Simulation summary

hexagonal CsNiF3 in P63/mmc was studied in PBE+U, where its largest atomic spin magnetic moment equals 1.820 μ_B. In experiments on it, the ordered moment is 2.26 μB (for Ni, neutron diffraction).
Within rev-vdW-DF2, WHfS2Se2 in P3m1 is found to have an a-axis length of 3.403 Å, a cell parameter along the c axis of 12.62 Å, a mass density of 7.666 g/cm^3 and a mean NN distance of 2.528 Å.
InB₃N₄ in C2/m, #12 was studied in r2SCAN+rVV10 (remark: doubtful), where its hole eff. mass (directional harmonic avg.) equals 1.097 m₀.
SnSi₂Ge₃ in Imm2, #44 (uniaxial [010] strain of -1%) was studied in DFT (LDA), where its largest Si–ligand distance in the first coordination shell equals 2.409 Å and its mean lateral strain ε_lat equals 0.210 %.
TiMn₂ Laves phase was studied in DFT-PBE, where its DOS near EF (about ±0.4 eV) equals 1.287 states/eV per atom.
Ga₂TeS in R-3m, #166 was studied in PET-OMat-S (machine-learned potential), where its elastic constant C11 equals 66.58 GPa, its elastic constant C12 equals 42.31 GPa, its elastic constant C13 equals 44.12 GPa, its elastic constant C33 equals 68.12 GPa and its elastic constant C44 equals 10.43 GPa.
Within DFT (LDA), SiBr₄ in P2₁/c, #14 (+1.5% biaxial strain parallel to (100)) is found to have a hole eff. mass (directional harmonic avg.) of 2.103 m₀.
ZrSiO₄ in P2₁2₁2, #18 was studied in DFT-PBE, where its hole eff. mass (directional harmonic avg.) equals 1.595 m₀.